## Y$_2$Rh$_3$Ge (space group R-3m), $\mathrm{Si_{Ge}}$, 1 in 4
r2SCAN meta-GGA results
cell length a: 5.567 Å
unit-cell edge length c: 11.77 Å
doped-site bond distance d$_{avg}$, averaged over the 6 nearest neighbours: 2.488 Å
change in cell volume per atom: -0.616 %

## KUO$_3$ (space group Pm-3m)
DFT (PBEsol) results
cell length a: 4.285 Å
lab value: a = 4.29 Å (perovskite)

## HfGe$_2$SiO$_8$ (space group C2/m)
HSE06 hybrid DFT results
cell length a: 8.772 Å
b lattice parameter: 5.884 Å
unit-cell edge length c: 4.476 Å

## Ca$_4$IrO$_6$ (space group R-3c), $\mathrm{Mg_{Ca}}$ (6-fold site), 1 in 16
r2SCAN meta-GGA results
cell length a: 9.321 Å
unit-cell edge length c: 11.11 Å
doped-site bond distance d$_{avg}$, averaged over the 6 nearest neighbours: 2.168 Å
change in cell volume per atom: -1.258 %

## UBiTe (space group P4/nmm)
DFT (PBEsol) results
cell length a: 4.350 Å
unit-cell edge length c: 8.917 Å
lab value: a = 4.434, c = 9.157 Å (ZrSiS type)

## SrCu3O4 (space group Cmmm)
DFT (PBEsol) results
cell length a: 5.434 Å
b lattice parameter: 10.88 Å
unit-cell edge length c: 3.559 Å

## WMo5Al2 (space group P-4m2)
r2SCAN meta-GGA results
cell length a: 4.938 Å
unit-cell edge length c: 4.975 Å

## indium monotelluride (space group Fm-3m), $\mathrm{As_{In}}$, 6.25% As
DFT (PBEsol) results
cell length a: 6.141 Å
doped-site bond distance d$_{avg}$, averaged over the 6 nearest neighbours: 2.998 Å
change in cell volume per atom: -0.799 %

## monoclinic aluminium niobate, $\mathrm{Ta_{Nb}}$, 1 in 6
r2SCAN meta-GGA results
cell length a: 12.13 Å
b lattice parameter: 3.767 Å
unit-cell edge length c: 6.478 Å
doped-site bond distance d$_{avg}$, averaged over the 6 nearest neighbours: 2.013 Å
change in cell volume per atom: 0.046 %

## W$_2$Mo$_5$CrN$_8$ (space group P3m1), $\mathrm{P_{N}}$ (site 2 of 8), 12.5% P
r2SCAN meta-GGA results
cell length a: 2.856 Å
unit-cell edge length c: 23.24 Å
doped-site bond distance d$_{avg}$, averaged over the 6 nearest neighbours: 2.380 Å
change in cell volume per atom: 4.848 %

## W$_3$MoS$_7$Te (space group P3m1), $\mathrm{Cl_{S}}$ (site 2 of 7), 1 in 28
rVV10 results
cell length a: 3.263 Å
unit-cell edge length c: 25.38 Å
doped-site bond distance d$_{avg}$, averaged over the 3 nearest neighbours: 2.575 Å
change in cell volume per atom: 0.259 %

## CaZnSn (space group P6$_3$mc)
r2SCAN meta-GGA results
cell length a: 4.644 Å
unit-cell edge length c: 7.577 Å
lab value: a = 4.655, c = 7.628 Å (diffraction)

## TiW$_2$Mn (space group F-43m), $\mathrm{Cr_{Mn}}$, 1 in 8
r2SCAN meta-GGA results
cell length a: 6.149 Å
doped-site bond distance d$_{avg}$, averaged over the 8 nearest neighbours: 2.671 Å
change in cell volume per atom: 0.229 %

## Ti4SiN2 (space group Cmcm), O substituting for N, 1 in 12
r2SCAN meta-GGA results
cell length a: 3.150 Å
b lattice parameter: 10.13 Å
unit-cell edge length c: 10.60 Å
doped-site bond distance d$_{avg}$, averaged over the 6 nearest neighbours: 2.157 Å
change in cell volume per atom: 0.022 %

## NbS (space group P-3m1), Sn substituting for Nb, 1 in 18
r2SCAN meta-GGA results
cell length a: 3.336 Å
unit-cell edge length c: 6.684 Å
doped-site bond distance d$_{avg}$, averaged over the 6 nearest neighbours: 2.705 Å
change in cell volume per atom: 3.194 %

## MgAl2O4 (space group Cmcm), Sb substituting for Al, 1 in 12
HSE06 hybrid DFT results
cell length a: 2.821 Å
b lattice parameter: 9.281 Å
unit-cell edge length c: 9.558 Å
doped-site bond distance d$_{avg}$, averaged over the 6 nearest neighbours: 2.200 Å
change in cell volume per atom: 5.298 %